DFT results

According to PBE, ordered Hg0.5Zn0.5Se [R3m, rhombohedral] has a lattice constant a of 4.228 Å, a c of 20.90 Å, a density of 6.526 g/cm³, an average nearest-neighbor distance ⟨dNN⟩ of 2.540 Å, a minimum first-shell coordination distance d_min of Hg of 2.672 Å and a distance from Hg to its farthest first-shell neighbor of 2.679 Å. According to PBEsol, MnVAsSb [P3m1] (at 2 GPa) has a lattice constant a of 3.602 Å, a c of 5.937 Å, a density of 7.533 g/cm³ and an average nearest-neighbor distance ⟨dNN⟩ of 2.500 Å. According to PBEsol, ordered Sn0.5Si0.5O2 [I-4, tetragonal] has a lattice constant a of 5.260 Å, a c of 7.750 Å, a density of 3.265 g/cm³, an average nearest-neighbor distance ⟨dNN⟩ of 1.686 Å, a minimum first-shell coordination distance d_min of O of 1.635 Å and a distance from O to its farthest first-shell neighbor of 1.635 Å. According to PBEsol, HfGeSi2O8 [Imm2, orthorhombic] (+1% isotropic strain within the (001) plane) has a lattice constant a of 6.228 Å, a cell parameter along the b axis of 6.459 Å, a c of 5.773 Å, a density of 6.224 g/cm³, an average nearest-neighbor distance ⟨dNN⟩ of 1.816 Å and a minimum first-shell coordination distance d_min of Si of 1.754 Å. At the rVV10 level, CdSnS2 [P4/mmm, tetragonal] shows a lattice constant a of 4.037 Å, a c of 5.705 Å, a density of 5.273 g/cm³ and an average nearest-neighbor distance ⟨dNN⟩ of 2.853 Å. At the PBE level, Ni3PtFe [I4mm, tetragonal] (+1% isotropic strain within the (001) plane) shows a lattice constant a of 2.645 Å, a c of 17.52 Å, a density of 11.56 g/cm³, an average nearest-neighbor distance ⟨dNN⟩ of 2.530 Å, a minimum first-shell coordination distance d_min of Fe of 2.505 Å and a distance from Fe to its farthest first-shell neighbor of 2.645 Å. At the PBEsol level, InGaPAs [I212121] (-1.5% uniaxial strain along [010]) shows a lattice constant a of 5.778 Å, a cell parameter along the b axis of 5.665 Å, a c of 11.65 Å, a density of 5.061 g/cm³, an average nearest-neighbor distance ⟨dNN⟩ of 2.440 Å and a minimum first-shell coordination distance d_min of Ga of 2.381 Å. According to PBEsol, EuGe2-type CaSi2 (-0.75% isotropic strain within the (11-20) plane) has a lattice constant a of 3.852 Å, a c of 4.796 Å, a density of 2.578 g/cm³, an average nearest-neighbor distance ⟨dNN⟩ of 2.573 Å, a minimum first-shell coordination distance d_min of Si of 2.372 Å and a distance from Si to its farthest first-shell neighbor of 2.383 Å. As measured, unstrained CaSi2 (P-3m1) has a = 3.85, c = 5.2 Å (diffraction). As measured, unstrained CaSi2 (R-3m) has a density of 2.41 g/cm³ (X-ray). At the r2SCAN level, Nb2SnO6 [P-3m1] (at 2 GPa) shows a lattice constant a of 3.613 Å, a c of 8.994 Å, a density of 6.541 g/cm³, an average nearest-neighbor distance ⟨dNN⟩ of 2.058 Å, a minimum first-shell coordination distance d_min of Sn of 2.394 Å and a distance from Sn to its farthest first-shell neighbor of 2.394 Å. According to PBE, ordered Cd0.25Hg0.75S0.25Te0.75 [Pmm2, orthorhombic] has a lattice constant a of 4.591 Å, a cell parameter along the b axis of 9.202 Å, a c of 6.454 Å, a density of 6.877 g/cm³, an average nearest-neighbor distance ⟨dNN⟩ of 2.741 Å and a minimum first-shell coordination distance d_min of Te of 2.841 Å. According to PBE+U, Nb2Ni2SrO9 [Aea2, orthorhombic] has a lattice constant a of 5.674 Å, a cell parameter along the b axis of 26.53 Å and a c of 5.544 Å. According to PBEsol, InAlCO [R3m, rhombohedral] (at 20 gigapascals) has a lattice constant a of 3.317 Å, a c of 15.64 Å, a density of 5.675 g/cm³, an average nearest-neighbor distance ⟨dNN⟩ of 1.923 Å and an In-site bond length averaged over the 4 nearest neighbours of 2.077 Å. According to PBE, Co10NiCu [P3m1] (-1.6% biaxial strain in the (0001) plane) has a lattice constant a of 2.462 Å, a c of 24.65 Å, a density of 9.135 g/cm³, an average nearest-neighbor distance ⟨dNN⟩ of 2.456 Å, a minimum first-shell coordination distance d_min of Ni of 2.462 Å and a distance from Ni to its farthest first-shell neighbor of 2.507 Å. At the PBEsol level, LaSbFe2O6 [R32, rhombohedral] shows a lattice constant a of 5.432 Å, a c of 12.96 Å, a density of 7.043 g/cm³ and an average nearest-neighbor distance ⟨dNN⟩ of 2.017 Å. At the PBEsol level, Ti2LaKO6 [Amm2, orthorhombic] (+1% isotropic strain within the (001) plane) shows a lattice constant a of 7.877 Å, a cell parameter along the b axis of 5.547 Å, a c of 5.457 Å, a density of 5.149 g/cm³, an average nearest-neighbor distance ⟨dNN⟩ of 2.084 Å and a minimum first-shell coordination distance d_min of La of 2.633 Å. At the PBE level, V3Bi3N8 [Pm, monoclinic] (uniaxial strain ∥ [100]: -2.4%) shows a lattice constant a of 7.838 Å, a cell parameter along the b axis of 3.337 Å, a c of 9.266 Å, a density of 6.161 g/cm³, an average nearest-neighbor distance ⟨dNN⟩ of 1.921 Å and a minimum first-shell coordination distance d_min of Bi of 2.210 Å.